## Sc8Zr2ZnHg in I4/mmm, +1% uniaxial strain along [110]
DFT (r2SCAN) results
average lateral strain: -0.282 %

## orthorhombic Mg2Cd4S5Se in Pmm2, No. 25
BEEF-vdW results
computed Eg: 0.59 eV

## orthorhombic CsYZnSe3 in Cmcm, No. 63
DFT-PBEsol results
atomic volume: 29.2 Å³/atom
observed: volume 29.82 Å³/atom (153 K, diffraction)

## trigonal CaEr2S3 in P-3m1, No. 164
DFT (r2SCAN) results
net magnetization: 0.80 Bohr magnetons per atom

## orthorhombic Ca2CdAsSb in Cmc21, No. 36
hybrid DFT (HSE06) results
computed Eg: 1.35 eV

## orthorhombic Na4SeS in Pmmn, No. 59, superlattice with a 2 + 2 repeat
r2SCAN+D3(BJ) results
remark: doubtful: it includes the strain energy of another functional's geometry
enthalpy of formation: -1.31 eV per atom

## trigonal ZrSn2SSe5 in P3m1, No. 156, cell parameters taken from TiSn2SSe5
r2SCAN+rVV10 results
remark: without LO-TO splitting
ω_max(Γ): 332 cm⁻¹

## tetragonal Rb2GaH5 in I4mm, No. 107
HISS results
remark: without LO-TO splitting
ω_max(Γ): 1794 cm⁻¹

## TaZrC in P31m
SevenNet-0 (machine-learned potential) results
incompressibility: 213 GPa

## monoclinic AcLaTl2S4 in P2/m, No. 10
SG4 results
highest Γ-point phonon frequency of the simulation cell: 245.6 cm⁻¹

## orthorhombic Cr2InB2 in Cmmm, No. 65, [010] axis strained uniaxially by +3%
SevenNet-l3i5 (machine-learned potential) results
remark: without LO-TO splitting
ω_max(Γ): 963 cm⁻¹

## orthorhombic NbGa in Cmmm, No. 65
hybrid DFT (HSE06) results
remark: doubtful: it includes the strain energy of another functional's geometry
enthalpy of formation: -0.34 eV per atom

## monoclinic Sr2SnI6 in C2/m, No. 12, -1.5% (001) biaxial strain
rVV10 results
remark: without LO-TO splitting
ω_max(Γ): 145 cm⁻¹

## B20 NiSi, [001] axis strained uniaxially by +1.2%
hybrid DFT (HSE06) results
computed Eg: 0.00 eV
observed: unstrained NiSi (Pnma): band gap 0 eV (metallic, no gap)

## tetragonal Pb3BeN2O in P4/mmm, No. 123
hybrid DFT (HSE06) results
atomic volume: 16.9 Å³/atom

## alpha-SnS in Pnma, No. 62, -3.6% (010) biaxial strain
B1WC results
computed Eg: 1.54 eV
observed: unstrained SnS (orthorhombic, Pnma): band gap 1.11 eV (single crystal, 77 K, indirect, optical absorption)

## tetragonal Co2WAl in P4/mmm, No. 123
DFT (r2SCAN) results
incompressibility: 251 GPa

## monoclinic MgTlInCl4 in Cm, No. 8
DFT (r2SCAN) results
static εr: 16.6

## InAl4Sb4As in R3m
TASK results
conduction-band effective mass: 0.16 mₑ

## Pb5SnTe6 in C2/m, +2.25% biaxial strain in the (100) plane, other dimensions held
hybrid DFT (HSE06) results
average nearest-neighbor distance ⟨dNN⟩: 3.270 angstrom
distance from tellurium to the closest atom in its first coordination shell: 3.250 angstrom
maximum distance from Te to its first-shell neighbors: 3.332 angstrom

## trigonal CdZn2Te3 in P31m, No. 157
DFT-PBEsol results
ΘD (elastic): 196.5 K

## D022 NbAl3, [100] axis strained uniaxially by -1.5%
DFT-PBEsol results
remark: without LO-TO splitting
ω_max(Γ): 367 cm⁻¹

## TiAlH6 in R-3
PET-OMat-S (machine-learned potential) results
remark: doubtful: it relaxed to a cell whose proportions differ from the given one's by over 8%
atomic volume: 8.6 Å³/atom

## tetragonal Ta3Cu2 in I4/mmm, No. 139, under 4 GPa pressure
optB88-vdW results
atomic volume: 15.6 Å³/atom